Computed values

Compound; Space group; Case; Method; Remark; Result; experiment
Au4Cu3Li; I4/mmm; -; MACE-MPA-0 (machine-learned potential); -; "shear modulus (Hill average) 29.25 GPa; Young's modulus (Hill average) 80.48 GPa; elastic constant C11 155.8 GPa; elastic constant C12 71.18 GPa; elastic constant C13 102.5 GPa; elastic constant C33 111.9 GPa"; -
hexagonal Fe4NiPt; P6/mmm; +2% biaxial strain in (0001), no Poisson relaxation; DFT (LDA); -; net moment 1.49 μB/atom; -
rhombohedral ordered BeZnS0.5Te1.5; R3m; -; DFT (PBEsol); doubtful; "mean electronic relative permittivity 7.785; long-wavelength refractive index (mean over directions) 2.790"; -
orthorhombic Al2GeMn; Cmcm; ferromagnetic (100) planes stacked antiferromagnetically; DFT (PBEsol); -; net moment 0.00 μB/atom; -
orthorhombic SeTi; Pnma; under biaxial strain of -2.4% in the (001) plane; DFT (r2SCAN); -; "lattice constant a 6.310 Å; lattice constant b 3.397 Å; lattice constant c 6.371 Å; density 6.169 g/cm³; mean distance to the nearest neighbour 2.518 Å; shortest distance from Ti to its first shell of neighbours 2.518 Å"; SeTi (Pnma): a = 6.462, b = 3.494, c = 6.222 Å (diffraction, on the paper's own axes)
chalcopyrite AgAlS2; I-42d; at 2 GPa; vdW-DF-cx; -; volume 20.7 Å³/atom; AgAlS2 (I-42d) at ambient pressure: volume 20.80 Å³/atom (diffraction)
tetragonal ordered Sr0.5Ba0.5HfO3; P4/mmm; -; MS2; doubtful; hole mass (harmonic mean over directions) 1.245 m_e; -
orthorhombic Al6Cu6Ti; Immm; -; EAM (force field); -; bulk modulus 86 GPa; -
Fe2Pt3Ni2; R3m; -; EAM (force field); -; "shear modulus (Hill average) 52.61 GPa; Young's modulus (Hill average) 144.2 GPa; elastic constant C11 280.1 GPa; elastic constant C12 154.3 GPa; elastic constant C13 129.8 GPa; elastic constant C33 290.4 GPa"; -
tetragonal Cl2Xe; I4/mmm; -; r²SCAN+D4; -; static permittivity 2.6; -
tetragonal Cu2LuO4; I41/a; -; vdW-DF-cx; -; calculated band gap 0.00 eV; -
hexagonal ordered Mo0.5W0.5N; P-6m2; -; PET-OMat-S (machine-learned potential); -; volume 10.3 Å³/atom; -
V2C; Pnma; -; DFT (LDA); -; density of states within about 0.4 eV of the Fermi level 0.599 states/eV per atom; -
Fr2TiH6; P-3m1; -; DFT (r2SCAN); -; "hole mass (harmonic mean over directions) 1.058 m_e; shear modulus (Hill average) 7.76 GPa; Young's modulus (Hill average) 19.43 GPa; elastic constant C11 31.19 GPa; elastic constant C12 10.83 GPa"; -
monoclinic HfPt2S6; C2/m; -; r²SCAN+rVV10; -; "density 6.970 g/cm³; mean distance to the nearest neighbour 2.411 Å; lattice constant a 13.16 Å; lattice constant b 3.573 Å; lattice constant c 7.982 Å; β of the conventional cell 105.0 °"; -
monoclinic H8NC3Cl; P21/c; ε_[010] = +2.4%, uniaxial; DFT (PBEsol); -; "hole mass (harmonic mean over directions) 2.878 m_e; energy relative to the unstrained cell 0.186 meV/atom; uniaxial stress, positive in tension 0.266 GPa"; -
tetragonal LiMg2Sc2; I4/mmm; under biaxial strain of +1% in the (100) plane; DFT (PBEsol); -; "density of states within about 0.2 eV of the Fermi level 1.045 states/eV per atom; energy relative to the unstrained cell 0.836 meV/atom; mean in-plane stress, positive in tension 0.629 GPa"; -
tetragonal FH5Rb2Sn; I4mm; -; DFT (PBEsol); -; "hole mass (harmonic mean over directions) 0.949 m_e; median energy of the optical transitions 7.088 eV"; -
Pt5CuP; P4/mmm; -1.2% uniaxial strain along [100]; DFT (PBEsol); -; "density of states within about 0.2 eV of the Fermi level 0.768 states/eV per atom; energy relative to the unstrained cell 1.040 meV/atom; uniaxial stress, positive in tension -1.757 GPa"; -
rhombohedral ordered Rb0.5K2Li0.5As; R-3m; -; DFT (r2SCAN); -; energy of formation -0.52 eV/atom; -
rhombohedral BiHfMg2O6; R3; under biaxial strain of -1.2% in the (0001) plane; DFT (r2SCAN); -; volume 11.8 Å³/atom; -
trigonal MoNbO6Ti; P3m1; -; rVV10; doubtful; "density of states within about 0.2 eV of the Fermi level 0.354 states/eV per atom; largest spin moment on one atom 0.276 μB"; -
alpha-OPb; -; ε_[110] = -2%, uniaxial; r²SCAN+rVV10; -; volume 19.8 Å³/atom; unstrained OPb (P4/nmm): volume 19.84 Å³/atom (diffraction)
murdochite-type Mg6MnO8; -; -; vdW-DF-C09; doubtful: it includes the strain energy of another functional's geometry; energy of formation -2.81 eV/atom; -
tetragonal NbPSe2Sr; P4/mmm; -; hybrid DFT (HSE06); -; calculated band gap 0.00 eV; -
tetragonal FeNTi; P4/nmm; parallel spins; MS1; -; "density of states within about 0.4 eV of the Fermi level 0.487 states/eV per atom; spin polarisation near the Fermi level -18.18 %; largest spin moment on one atom 2.477 μB"; -
Sc3AlN4; Cmmm; -; PET-OMAD-S (machine-learned potential); -; energy relative to the P21/m order 16.89 meV/atom; -
monoclinic C2H6Hg; P21/c; -; HSE06+D3; doubtful; hole mass (harmonic mean over directions) 2.195 m_e; -
orthorhombic O4PtSn; Cmmm; under biaxial strain of -0.75% in the (100) plane; r²SCAN+D3(BJ); -; "energy relative to the unstrained cell 2.508 meV/atom; mean in-plane stress, positive in tension -4.770 GPa"; -
Cu2InAlSSe3; P1; -; optB86b-vdW+U; -; hole mass (harmonic mean over directions) 0.364 m_e; -
tetragonal ordered SrHf0.5Ti0.5Se3; P4mm; -; SevenNet-0 (machine-learned potential); -; lowest optical phonon at the zone centre (negative if imaginary) -79.33 cm⁻¹; -
rhombohedral AsSb2Se4; R-3m; -; DFT (LDA); -; density of states within about 0.2 eV of the Fermi level 0.404 states/eV per atom; -